First-principles data

Q: What does DFT-LDA give for Mn₃Fe₂O₅ (R-3m, No. 166) (remark: doubtful: it includes the strain energy of another functional's geometry)?
A: The energy of formation is -1.19 eV/atom.

Q: What does MACE-MPA-0 (machine-learned potential) give for In₄GaAs₅ (R3m, No. 160)?
A: The energy of formation is -0.25 eV/atom.

Q: What does r2SCAN meta-GGA give for KCu₄Se₃ (P4/mmm, No. 123) (uniaxial strain ∥ [100]: +2.4%, transverse dimensions constant)?
A: The density of states within about 0.2 eV of the Fermi level is 0.438 states/eV per atom, the energy relative to the unstrained cell is 2.410 meV/atom and the uniaxial stress, positive in tension is 1.779 GPa.

Task: estimate the DFT (PBEsol) result for TiNb (Cmmm, No. 65).
Answer: volume 17.0 Å³/atom

Q: What does rigid-ion Morse (force field) give for GeSiO₄ (P2, No. 3) (uniaxially strained by -1.5% along [001])?
A: The energy relative to the unstrained cell is 0.548 meV/atom and the uniaxial stress, positive in tension is -0.791 GPa.

Q: What does r²SCAN+rVV10 give for SnSi₂CGe₂ (P3m1, No. 156)?
A: The volume is 18.2 Å³/atom.

Q: What does DFT (PBE) give for CuAl₇ (Pmmm, No. 47)?
A: The density of states within about 0.2 eV of the Fermi level is 0.392 states/eV per atom.

Q: What does DFT-LDA give for AuGd (Pm-3m)?
A: The mean Fermi velocity is 4.205 10⁵ m/s and the largest spin moment on one atom is 6.755 μB.

Task: estimate the PBE0 result for Ge₄SSe₃ (Pm, No. 6) (biaxially strained by -1% in the (001) plane).
Answer: computed smallest direct gap 2.153 eV

Q: What does DFT (PBEsol) give for La₂Y₂Si₃ (P-6m2, No. 187)?
A: The lattice constant a is 4.719 Å, the lattice constant c is 11.05 Å, the density is 4.207 g/cm³ and the mean distance to the nearest neighbour is 2.755 Å.

Q: What does DFT-LDA give for InGaO₃ (P6₃/mmc, No. 194) (biaxially strained by -0.8% in the (0001) plane)?
A: The volume is 11.1 Å³/atom.
In experiments on unstrained InGaO3 (P63/mmc), the volume is 11.42 Å³/atom (diffraction).

Q: What does DFT (PBE) give for Mn₃Ge (Pm-3m, No. 221)?
A: The density of states within about 0.2 eV of the Fermi level is 1.079 states/eV per atom, the spin polarisation near the Fermi level is 61.17 % and the largest spin moment on one atom is 1.683 μB.
Experimentally, Mn3Ge (hexagonal, P63/mmc) has an ordered moment of 2 μB (for Mn, neutron diffraction).

Q: What does DFT (PBEsol) give for CdAs₂ (cadmium diarsenide) (I4₁22, No. 98) (remark: doubtful: the gap is so narrow that the bands may be inverted)?
A: The mean electron mass is 0.20 m_e.
In the lab, it shows an electron mass of 0.2 m_e.

Task: estimate the HSEsol result for SrTiO₃ (strontium titanate) (Amm2, No. 38) (at 3 GPa).
Answer: computed smallest direct gap 3.603 eV
Experimentally, SrTiO3 (cubic perovskite) at ambient pressure has a smallest direct gap of 3.75 eV (298 K, Gamma-Gamma).

Task: estimate the DFT (PBEsol) result for SiAl₇ (P4/mmm, No. 123).
Answer: density 2.836 g/cm³, mean distance to the nearest neighbour 2.799 Å, lattice constant a 5.709 Å, lattice constant c 3.897 Å and mean distance from the Si site to its 12 nearest neighbours 2.813 Å

Task: estimate the DFT (PBEsol) result for Co₂Pt₃Ni (C2/m, No. 12) (-1.5% equibiaxial strain in (001), other strain components zero).
Answer: mean distance to the nearest neighbour 2.559 Å, shortest distance from Co to its first shell of neighbours 2.540 Å and longest distance from Co to its first shell of neighbours 2.699 Å

Task: estimate the DFT (PBE) result for GdGaAl₂O₆ (R3, No. 146) (at the lattice parameters of InGaAl₂O₆).
Answer: mean distance to the nearest neighbour 1.937 Å and mean distance from the Gd site to its 6 nearest neighbours 2.346 Å

Q: What does DFT-LDA give for SnSi₃C₆ (R3m, No. 160) (at the lattice parameters of GeSi₃C₆)?
A: The computed band gap is 0.00 eV.

Q: What does DFT (PBEsol) give for SnSi₅ (Imm2, No. 44) (at 2 GPa)?
A: The volume is 21.6 Å³/atom.

Q: What does PET-OMat-S (machine-learned potential) give for Ni3O4 (Fd-3m) (+3% biaxial strain in the (001) plane, other dimensions held) (remark: without LO-TO splitting)?
A: The top optical phonon is 550 cm-1.

Q: What does DFT (PBE) give for a 2D slab of TaWSe₄ (at the lattice parameters of TaWS₄)?
A: The mean distance to the nearest neighbour is 2.550 Å, the height between the outermost atoms is 3.532 Å and the mean distance from the Se site to its 3 nearest neighbours is 2.562 Å.

Task: estimate the PET-OMat-S (machine-learned potential) result for Cu₂NiAl (F-43m, No. 216).
Answer: shear modulus (Hill average) 33.89 GPa, Young's modulus (Hill average) 94.57 GPa, elastic constant C11 151.9 GPa, elastic constant C12 149.3 GPa, elastic constant C44 106.9 GPa and Poisson's ratio (Hill average) 0.395

Q: What does DFT (PBE) give for Sr₃HfSn₂O₉ (P4/mmm, No. 123)?
A: The mean electron mass is 0.27 m_e.

Q: What does MACE-MPA-0 (machine-learned potential) give for β-lithium phosphate (uniaxially strained by +0.8% along [001])?
A: The energy relative to the unstrained cell is 0.241 meV/atom and the uniaxial stress, positive in tension is 0.943 GPa.

Task: estimate the PBE+U result for Cr3Co4CuO12 (Im-3).
Answer: lattice constant a 7.199 Å

Q: What does PBE+U give for Sr₃MnVO₆ (R-3c, No. 167)?
A: The volume is 14.0 Å³/atom.

Q: What does DFT-LDA give for WCrCN (I-4m2, No. 119) (at 4 GPa)?
A: The density of states within about 0.2 eV of the Fermi level is 0.671 states/eV per atom, the spin polarisation near the Fermi level is 13.26 % and the largest spin moment on one atom is 1.603 μB.

Task: estimate the DFT (PBE) result for B₄NPSb₂ (R3m, No. 160).
Answer: density of states within about 0.2 eV of the Fermi level 0.097 states/eV per atom

Task: estimate the HSE06 hybrid DFT result for PbCaTiZrO6 (F-43m).
Answer: computed band gap 4.06 eV

Task: estimate the MACE-MPA-0 (machine-learned potential) result for V₆PtPd (Pm-3, No. 200) (biaxially strained by -1.5% in the (001) plane).
Answer: volume 13.6 Å³/atom

Q: What does r2SCAN meta-GGA give for In₂TeS (Ima2, No. 46)?
A: The lattice constant a is 6.851 Å, the lattice constant b is 8.376 Å, the lattice constant c is 8.323 Å, the density is 5.414 g/cm³, the mean distance to the nearest neighbour is 2.811 Å and the shortest distance from Te to its first shell of neighbours is 2.825 Å.

Task: estimate the MACE-MPA-0 (machine-learned potential) result for AlB₃As₄ (P-43m, No. 215) (biaxially strained by -1.5% in the (001) plane).
Answer: volume 15.8 Å³/atom